First-principles data

Task: estimate the r2SCAN+rVV10 result for Mo3Ti (space group Fm-3m).
Answer: average volume per atom 15.5 Å³ per atom

Q: What does HSE06 give for Rh3Ni3Sc2B4 (space group Cmmm)?
A: The enthalpy of formation is -0.66 eV/atom.

Q: What does HSE06 give for TlRbCs2Cl4 (space group I4/mmm) (-1% uniaxial strain parallel to [001])?
A: The unit-cell edge length a is 6.843 angstrom, the unit-cell edge length c is 13.52 angstrom, the D_calc is 3.658 g/cm³, the average nearest-neighbor distance ⟨dNN⟩ is 3.356 angstrom, the minimum first-shell distance around Tl is 3.303 angstrom and the distance from Tl to its farthest first-shell neighbor is 3.422 angstrom.

Task: estimate the PBEsol result for Ca2KRbP2 (space group P4mm).
Answer: electron band mass 0.28 m₀

Q: What does PET-OMat-S (machine-learned potential) give for Pb2CdS3 (space group Immm)?
A: The Hill-averaged shear modulus GH is 21.35 GPa, the Young's modulus E in the Hill approximation is 56.55 GPa, the Poisson's ratio (Voigt–Reuss–Hill average) is 0.325, the longitudinal sound speed in the polycrystalline material is 3.452 km/s, the transverse elastic wave velocity in the polycrystal is 1.760 km/s and the elastic Debye temperature θD is 200.7 K.

Task: estimate the PBEsol result for BeGeN2 (space group I-42d).
Answer: average volume per atom 9.2 Å³ per atom

Task: estimate the HSE06+D3(BJ) result for SO3 (space group P2_1/c) ((001) biaxial strain, ε = +0.75%).
Answer: min. optical phonon freq. at Γ (imag. as negative) 40.97 1/cm

Task: estimate the SCAN+rVV10 result for Nb2S (space group P4/nmm).
Answer: average volume per atom 17.1 Å³ per atom

Task: estimate the B1WC result for K2H2S (space group C2/c).
Answer: calculated VBM–CBM gap 4.86 eV

Q: What does PBEsol give for Ca3SiO5 (space group P-43m)?
A: The Poisson's ratio (Voigt–Reuss–Hill average) is 0.324, the longitudinal sound speed in the polycrystalline material is 7.303 km/s, the transverse elastic wave velocity in the polycrystal is 3.729 km/s and the elastic Debye temperature θD is 523.2 K.

Task: estimate the SevenNet-l3i5+D3(BJ) (machine-learned potential) result for YScIn2N4 (space group P4mm) (-2% biaxial strain in the (001) plane) (remark: without LO-TO splitting).
Answer: ω_max(Γ) 566 1/cm

Q: What does PBEsol give for SrGeAs2O8 (space group C2/m)?
A: The average volume per atom is 13.1 Å³ per atom.

Task: estimate the LDA+U result for BaSrZnTeO6 (space group F-43m) (remark: without LO-TO splitting).
Answer: ω_max(Γ) 754 1/cm

Task: estimate the r2SCAN+SOC result for Ga2ZnSiP4 (space group I-42m).
Answer: enthalpy of formation -0.46 eV/atom

Q: What does PET-MAD-S 1.6 (machine-learned potential) give for PdCuSc2 (space group Fm-3m)?
A: The average volume per atom is 17.5 Å³ per atom.

Q: What does HSE06+D3(BJ) give for tetragonal GeP (space group I4mm) (remark: doubtful: it includes the strain energy of another functional's geometry)?
A: The structural energy difference relative to the P-3m1 form is 16.15 meV atom⁻¹.

Q: What does r²SCAN give for FeAsS (space group P21/c) (at 1.5 GPa)?
A: The unit-cell edge length a is 5.679 angstrom, the b-axis length is 5.626 angstrom, the unit-cell edge length c is 5.698 angstrom, the D_calc is 6.399 g/cm³, the average nearest-neighbor distance ⟨dNN⟩ is 2.236 angstrom and the minimum first-shell distance around Fe is 2.173 angstrom.
As measured, FeAsS (P21/c) has a = 5.761, b = 5.684, c = 5.767 Å (single crystal, 298 K, single-crystal X-ray diffraction, on the paper's own axes). As measured, FeAsS (arsenopyrite, P21/c) at ambient pressure has a density of 6.07 g/cm³ (specific gravity).

Q: What does HSE06+D3(BJ) give for Mo2WTaS8 (space group P3m1) ((0001) biaxial strain, ε = +1.5%)?
A: The density of states within about 0.4 eV of the Fermi energy is 0.150 states/eV per atom, the E(ε) − E(0) is 7.593 meV atom⁻¹ and the avg. in-plane stress (+ = tension) is 4.654 GPa.

Q: What does HISS give for Fr2MoOCl5 (space group I4mm) (remark: without LO-TO splitting)?
A: The ω_max(Γ) is 1054 1/cm.

Q: What does OFR2 give for Sn2PbS2Se (space group Cmc2_1) (remark: doubtful: it includes the strain energy of another functional's geometry)?
A: The enthalpy of formation is -0.49 eV/atom.

Task: estimate the LDA (VWN) result for IrBaTe (space group P-6m2).
Answer: ρλ along the c-axis 67.09 10⁻¹⁶ Ω m²

Task: estimate the PBEsol result for Sn3SbO4F3 (space group R3).
Answer: K0 17 GPa

Q: What does PBEsol give for GaInSc5N7 (space group R3m)?
A: The average volume per atom is 11.1 Å³ per atom.

Q: What does r²SCAN give for Co6Ti2ZrGe3 (space group Immm)?
A: The D_calc is 8.235 g/cm³, the average nearest-neighbor distance ⟨dNN⟩ is 2.501 angstrom, the unit-cell edge length a is 4.154 angstrom, the b-axis length is 5.899 angstrom, the unit-cell edge length c is 12.48 angstrom and the average distance d_avg from Ti to the 8 nearest atoms is 2.522 angstrom.

Task: estimate the PBEsol result for AgSbS (space group Pmn2_1) (fixed CuSbS cell).
Answer: average nearest-neighbor distance ⟨dNN⟩ 2.402 angstrom and average nearest-neighbor distance at the 6-coordinate Ag site 2.549 angstrom

Q: What does r2SCAN0 give for MnCaSe2O8 (space group C2/m)?
A: The net magnetization is 0.42 Bohr magnetons per atom.

Q: What does PBEsol give for NaK2H2F (space group Cmcm)?
A: The K0 is 23 GPa.

Task: estimate the r²SCAN result for ZnCd2PbSe4 (space group Pm) ((001) biaxial strain, ε = +2.4%).
Answer: E(ε) − E(0) 4.971 meV atom⁻¹ and avg. in-plane stress (+ = tension) 1.100 GPa

Task: estimate the HSE06 result for Heusler SnCo2Sc (remark: doubtful; without LO-TO splitting).
Answer: ω_max(Γ) 259 1/cm

Q: What does r²SCAN give for AcInSe2 (space group P21/m)?
A: The calculated VBM–CBM gap is 1.76 eV.

Task: estimate the PBE0 result for AlGa2InP4 (space group P3m1).
Answer: calculated minimum direct energy gap 2.561 eV

Q: What does SCAN give for Mg2CdS3 (space group I-4m2)?
A: The calculated minimum direct energy gap is 2.995 eV.